Zr6Mn6CuZn16 (#225) was studied in DFT (PBE), where its magnetic moment equals 0.55 μB/atom. Within DFT-LDA, Mn3Fe2Ni5 (P4/mmm) (+1.5% biaxial strain in the (001) plane) is found to have a magnetic moment of 1.94 μB/atom. Within DFT-LDA, L12 Ni3Fe (Pm-3m) (-0.5% uniaxial strain along [001]) is found to have a magnetic moment of 1.14 μB/atom. In experiments on unstrained Ni3Fe (Pm-3m), the saturation moment per atom is 1.183 μB (magnetic induction). MgZn2-type HfFe2 was studied in DFT (PBEsol), where its magnetic moment equals 0.92 μB/atom. Experimentally, HfFe2 (MgCu2 type, Fd-3m) has a saturation moment per atom of 0.973 μB. Co3PdNi3 (#146) was studied in AM05, where its magnetic moment equals 1.07 μB/atom. Fe4Co3Pt (P4/mmm) was studied in DFT (PBEsol), where its magnetic moment equals 2.06 μB/atom. Within DFT-LDA, PtFeCo3Ni3 (#99) is found to have a magnetic moment of 1.24 μB/atom. Within r2SCAN meta-GGA, NaNi2F6 (#102) is found to have a magnetic moment of 0.00 μB/atom. Within PBE+U, Rb2K2Mn3O5 (#2) is found to have a magnetic moment of 0.00 μB/atom. Rb4AgFeF8 (C2/m) (-1% uniaxial strain along [010]) was studied in DFT (PBEsol) (remark: not the ground state; doubtful: the k-mesh, or the interpolation on it, may be too coarse), where its magnetic moment equals 0.32 μB/atom. Fe2CoPd5 (#123) (under biaxial strain of +1.5% in the (100) plane) was studied in BLYP, where its magnetic moment equals 1.21 μB/atom. Within DFT-LDA, H2PbFe2As2O10 (#12) is found to have a magnetic moment of 0.35 μB/atom. Within DFT-LDA, KMnP2S7 (#5) is found to have a magnetic moment of 0.36 μB/atom. Sr2FeOsO6 (#225) was studied in DFT (PBEsol) (remark: doubtful), where its magnetic moment equals 0.22 μB/atom. Within DFT (PBE), thortveitite-type Mn2V2O7 (uniaxially strained by -1.5% along [100]) is found to have a magnetic moment of 0.91 μB/atom. Within DFT (PBE), RbCuMnN2 (#115) (at p = 6 GPa) is found to have a magnetic moment of 0.59 μB/atom. Cr2HfGe2 (#13) was studied in DFT (PBE), where its magnetic moment equals 0.00 μB/atom. Within DFT-LDA, Sr2TiRuO6 (#87) (under biaxial strain of +1.6% in the (001) plane) is found to have a magnetic moment of 0.17 μB/atom. Within DFT (PBEsol), cubic double perovskite Ba2NaOsO6 is found to have a magnetic moment of 0.00 μB/atom. Experimentally, Ba2NaOsO6 (Fm-3m) has a saturation moment per atom of 0.02 μB (magnetization). Within MS2, Cs2TlMnH6 (Fm-3m) is found to have a magnetic moment of 0.40 μB/atom. Within r2SCAN meta-GGA, NaLiCrF5 (#2) is found to have a magnetic moment of 0.38 μB/atom. ScVBr6 (P-31m) (+1% uniaxial strain along [1-100]) was studied in optB88-vdW, where its magnetic moment equals 0.25 μB/atom. Within DFT (PBEsol), spinel HgCr2S4 (uniaxially strained by -2% along [001]) is found to have a magnetic moment of 0.85 μB/atom. Experiment gives unstrained HgCr2S4 (spinel, Fd-3m) a saturation moment per atom of 0.78 μB (in a saturating field, metamagnetic, spiral order in zero field). CoNi2Cu (#10) (under biaxial strain of -3.6% in the (010) plane) was studied in DFT (PBEsol), where its magnetic moment equals 0.69 μB/atom. Lu3Ni11B4 (#191) was studied in DFT (PBE), where its magnetic moment equals 0.00 μB/atom. Within DFT (PBEsol), KLiVF6 (#216) is found to have a magnetic moment of 0.11 μB/atom. EuCo3Sn2 (P6/mmm) was studied in PBE+U, where its magnetic moment equals 0.95 μB/atom. Within DFT (PBE), Mn3Ge (#221) (same cell size and shape as Ni3Ge) is found to have a magnetic moment of 1.21 μB/atom. When unstrained Mn3Ge (D0_22, I4/mmm) is measured, the saturation moment per atom is 0.23 μB (298 K, composition Mn3.4Ge). gamma′-Fe3NiN (uniaxially strained by +1.5% along [110]) was studied in DFT (PBEsol), where its magnetic moment equals 1.53 μB/atom. As measured, unstrained Fe3NiN (Pm-3m) has a saturation moment per atom of 1.43 μB (powder). VSnTe4 (#10) was studied in PBE+D3(BJ), where its magnetic moment equals 0.14 μB/atom. Within DFT-LDA, Li8VO6 (#148) (at p = 2.5 GPa) is found to have a magnetic moment of 0.07 μB/atom. Within DFT (PBEsol), CdCu2O3 (#119) is found to have a magnetic moment of 0.00 μB/atom.